Computed values

formula; symmetry; case; lab value; theory; remark; result
WMoN3F3; Cm; +2.4% biaxial strain in the (100) plane, other dimensions held; -; PW91; -; average DOS within approximately ±0.2 eV of the Fermi level 0.399 states/eV per atom
FeNiB2; Amm2; -1.5% [100] uniaxial strain; -; PBE; -; volume 8 Å³/atom
ordered Mg0.2Zn0.8S0.8Se0.2; R3m; (10-10) in-plane biaxial strain of +1.5%; -; PBEsol; -; volume 21 Å³/atom
TlInP2; R3m; -; -; PBE; without LO-TO splitting; highest optical phonon frequency at Γ 298 cm⁻¹
Na2Si2O5; Ccc2; -; Na2Si2O5 (P21/c): volume = 13.64 Å³/atom (diffraction); PBE; -; volume 14 Å³/atom
rock-salt CaS; Fm-3m; -; highest zone-centre phonon = 232 cm⁻¹ (infrared spectroscopy); PBE; without LO-TO splitting; highest optical phonon frequency at Γ 215 cm⁻¹
AgZn2GaO4; P2/m; at p = 6 GPa; -; HSE06@PBE; -; calculated Eg (direct) 2.664 eV
In3GaN2As2; R3m; -; -; r2SCAN; -; average DOS within approximately ±0.4 eV of the Fermi level 0.116 states/eV per atom
PbSnTe2; Pmma; +0.5% biaxial strain in the (001) plane; -; optB88-vdW; -; volume 35 Å³/atom
ordered PtIrSi0.5Ge1.5; Pm; at the lattice parameters of Pt2Ni2SiGe3; -; PBE; -; "average nearest-neighbor distance 2.439 Å; average nearest-neighbor distance at the 10-coordinate Ir site 2.671 Å"
Sc2Se2Te; -; freestanding sheet, +1.5% in-plane biaxial strain; -; HSE03; -; valence band maximum below the vacuum level 5.9 eV
D019 Ti3Al; -; (0001) in-plane biaxial strain of -2.25%; -; r2SCAN; -; lowest optical phonon frequency at Γ (imaginary shown as negative) 156.4 cm⁻¹
CdCN2; R-3m; -; -; HSE06@PBE; -; calculated VBM–CBM gap 3.5 eV
wurtzite ZnS; -; from an initial WZ structure; ZnS (sphalerite, F-43m): formation enthalpy = -205.98 kJ/mol (298.15 K); r2SCAN; -; E_form -1.0 eV atom⁻¹
ordered PtSb0.5As0.5; P-6m2; (0001) in-plane biaxial strain of -1%; -; PBEsol; doubtful: the average over energy may be far from the value at the Fermi level itself, and can even change the other way; average DOS within approximately ±0.2 eV of the Fermi level 0.497 states/eV per atom
ordered AlSe0.5S0.5; -; freestanding sheet, -0.75% in-plane biaxial strain; -; r2SCAN; -; valence band maximum below the vacuum level 6.4 eV
AgGd2Ge2; P4/mbm; -; -; PBE; -; "D_calc 8.370 g/cm³; average nearest-neighbor distance 2.784 Å; unit-cell parameter a 7.225 Å; unit-cell edge length c 4.314 Å; average nearest-neighbor distance at the 15-coordinate Gd site 3.377 Å"
Mo2PtSe2Te4; P3m1; -; -; rev-vdW-DF2; -; average DOS within approximately ±0.2 eV of the Fermi level 0.456 states/eV per atom
Ga2AlBP4; Pmm2; -; -; r2SCAN+D3(BJ); -; volume 22 Å³/atom
Sc2GeHfO7; Cm; +2% biaxial strain in the (001) plane, other dimensions held; -; revTPSS; doubtful; effective mass of electrons 1.55 m₀
ThCo2Ge2; P4/nmm; AFM stacking of FM (110) layers; -; PBEsol; doubtful; net spin moment 0.0 μB per atom
cubic perovskite CsCdF3; Pm-3m; -; -; PBEsol; -; E_form -2.5 eV atom⁻¹
ScGaO3; Pm-3m; -; -; GW (G0W0@PBE); -; calculated VBM–CBM gap 2.7 eV
Ru3Ir5; Amm2; (001) in-plane biaxial strain of +2.4%; -; PBEsol; -; "strain energy 33.70 meV atom⁻¹; average in-plane normal stress (+ tensile, − compressive) 15.90 GPa"
HfTiVN3; C2; -; -; RPBE; -; "average DOS within approximately ±0.4 eV of the Fermi level 0.491 states/eV per atom; spin polarization ratio near the Fermi energy 18.14 %; maximum local spin moment 1.331 Bohr magnetons"
ordered CdS0.5Se0.5; P3m1; +1% [0001] uniaxial strain; -; revTPSS; -; calculated Eg (direct) 0.877 eV
Gd3WC7; Cmcm; -; -; PBE+U; -; volume 13 Å³/atom
Zr2PtNiGe2; P-4m2; -; -; PBEsol; -; mh* (harmonic average over directions) 0.489 m₀
LiLaCdAs2; Pmmm; -; -; PET-OMat-S (machine-learned potential); -; E_form -0.8 eV atom⁻¹
ordered PbZr0.5Ti0.5O3; P4mm; -; -; HSE06; -; calculated Eg (direct) 3.929 eV
KYSn2O6; I-42m; -; -; MACE-MPA-0 (machine-learned potential); -; lowest optical phonon frequency at Γ (imaginary shown as negative) -171.9 cm⁻¹
Fe2PtNi; P3m1; -; -; PBE; -; "average DOS within approximately ±0.2 eV of the Fermi level 1.022 states/eV per atom; average vF 2.867 10⁵ m/s; spin polarization ratio near the Fermi energy -64.80 %; maximum local spin moment 2.780 Bohr magnetons; direction-averaged Drude plasma frequency 5.815 eV; in-plane Drude plasma frequency 6.449 eV"